Calculated properties

## tetragonal MgZr2Rh in #99, at a pressure of 6 GPa
r2SCAN results
average volume per atom: 18.6 A^3/atom

## Ca2ZnGa3Al4 in P-4m2
HISS results
average volume per atom: 19.9 A^3/atom

## Na2Bi2O2SSe in P4mm, -1.5% uniaxial strain along [001]
LDA results
average volume per atom: 18.4 A^3/atom

## tetragonal NbNi2Si2 in #127
r2SCAN results
average volume per atom: 12.3 A^3/atom

## rhombohedral GaAuBi2 in #160, at a pressure of 3 GPa
r2SCAN-L results
average volume per atom: 30.6 A^3/atom

## monoclinic VBiO5 in #15, +0.75% (001) biaxial strain
PBEsol results
average volume per atom: 16.0 A^3/atom

## orthorhombic ordered Sn0.4Si0.1Ge0.5 in #44
optB88-vdW results
average volume per atom: 28.9 A^3/atom

## cubic NbNiCo4 in #216
PBEsol results
average volume per atom: 11.5 A^3/atom

## orthorhombic HfTi2Sn in #47
r2SCAN results
average volume per atom: 19.3 A^3/atom

## rhombohedral KSc2FeO6 in #148
PBEsol results
average volume per atom: 12.7 A^3/atom

## cubic Be3ZnSe4 in #215, at a pressure of 2.5 GPa
LAK results
average volume per atom: 18.5 A^3/atom

## cubic Sr3PbO4 in #221
r2SCAN results
average volume per atom: 17.3 A^3/atom

## tetragonal NbRuCu2 in #123
LDA results
average volume per atom: 13.0 A^3/atom

## ε-titanium monoxide, +1.5% (0001) biaxial strain
PET-OMat-S (machine-learned potential) results
average volume per atom: 10.7 A^3/atom
lab value: unstrained TiO (Fm-3m): volume = 9.89 Å³/atom (diffraction)

## BaCaZnBi2 in Cmc21
PBEsol results
average volume per atom: 32.0 A^3/atom

## rhombohedral KSbSe2 in #166
r2SCAN results
average volume per atom: 29.4 A^3/atom
lab value: KSbSe2 (P-1): volume = 30.48 Å³/atom (diffraction)

## orthorhombic Ti3Mo in #74
PET-OMAD-S (machine-learned potential) results
average volume per atom: 15.8 A^3/atom

## YCuIn in C2/m
r2SCAN+rVV10 results
average volume per atom: 21.1 A^3/atom

## tetragonal Ti4Zn in #139, -1.2% (100) biaxial strain
AM05 results
average volume per atom: 15.8 A^3/atom

## hexagonal ZrTaNb4N6 in #187
r2SCAN+SOC results
average volume per atom: 10.8 A^3/atom

## monoclinic CsRbAuF6 in #8
PET-MAD-S 1.6 (machine-learned potential) results
average volume per atom: 17.7 A^3/atom

## MgYPt2 in P4/mmm
PET-MAD-S 1.6 (machine-learned potential) results
average volume per atom: 18.6 A^3/atom

## monoclinic CdSnS2 in #12
N12 results
average volume per atom: 21.9 A^3/atom

## orthorhombic ordered Ba0.5Sr0.5PdGe3 in #38
SCAN+rVV10 results
average volume per atom: 20.7 A^3/atom